Within r2SCAN+rVV10, tetragonal CuSn2Zn3O6 (P4mm) is found to have a net magnetic moment μ of 0.02 μB/atom.
Within LDA, trigonal SnTe2 (P-3m1) is found to have a N(E) within ~0.2 eV of EF of 0.573 states/eV per atom and a ⟨vF⟩ of 8.400 10⁵ m/s.
Within EAM (force field), monoclinic Co2NiCu5 (C2/m) is found to have a volume per atom of 12.0 Å3/atom.
Within M06-SX, cubic ZrFe2Ge (Fm-3m) is found to have a calculated direct gap Eg,dir of 2.506 eV and a hole effective mass (harmonic mean over directions) of 0.339 m0.
SnPSe (Pnna) (-2% biaxial strain in the (001) plane) was studied in r2SCAN+rVV10, where its cell parameter a equals 5.205 Å, its unit-cell parameter b equals 10.39 Å, its unit-cell parameter c equals 12.08 Å, its volumetric mass density equals 4.649 g/cm3, its average nearest-neighbor distance equals 2.416 Å and its shortest Sn nearest-neighbour distance equals 2.524 Å.
Within EAM (force field), orthorhombic CuAg5 (Cmmm) (-3% (001) biaxial strain) is found to have a volume per atom of 16.0 Å3/atom.
Within PET-OMAD-S (machine-learned potential), hexagonal ZrN (P63/mmc) is found to have a volume per atom of 11.7 Å3/atom. Experiment gives ZrN (Fm-3m) a volume of 11.99 Å³/atom (diffraction).
hexagonal La4InGaN2 (P-6m2) was studied in HSE06, where its heat of formation equals -0.83 eV/atom.
Within TASK, orthorhombic MgSiN2 (-0.8% uniaxial strain parallel to [001]) is found to have a calculated band gap Eg of 6.02 eV. Measurements on unstrained MgSiN2 (Pna21) find a band gap of 5.6 eV (X-ray emission and absorption).
Within PBEsol, FeAuPdMn (I-4m2) is found to have a N(E) within ~0.2 eV of EF of 0.915 states/eV per atom, a ⟨vF⟩ of 2.234 10⁵ m/s, a spin polarisation of the electronic states near the Fermi level of 57.17 % and a maximum site-projected spin moment of 3.578 μB.
tetragonal Sr2RuO4 (I4/mmm) (at 15 GPa) was studied in rev-vdW-DF2, where its N(E) within ~0.2 eV of EF equals 0.436 states/eV per atom.
tetragonal MgSc2Pb2 (P4/mbm) was studied in r2SCAN, where its N(E) within ~0.2 eV of EF equals 0.422 states/eV per atom.
trigonal Ba3OS2 (P-3m1) (ordering with P-3m1 symmetry, 33% of pairs unlike) was studied in LDA (VWN), where its calculated band gap Eg equals 1.94 eV.
MgGa2GeN4 (Pmm2) was studied in PBEsol (remark: doubtful), where its static εr equals 10.5.
hexagonal C40 TiSi2 was studied in LDA, where its volume per atom equals 13.5 Å3/atom. Experiment gives TiSi2 (Fddd) a volume of 14.14 Å³/atom (diffraction).
Within PET-OMat-S (machine-learned potential), orthorhombic VRuCoPt (Pmmm) is found to have a G_Hill of 151.7 GPa, an E_Hill of 374.0 GPa, a Voigt-Reuss-Hill Poisson ratio ν_VRH of 0.233, a longitudinal sound velocity vl (polycrystalline) of 5.829 km/s, an aggregate shear-wave velocity VS of 3.440 km/s and an elastic-constant Debye temperature TD of 480.7 K.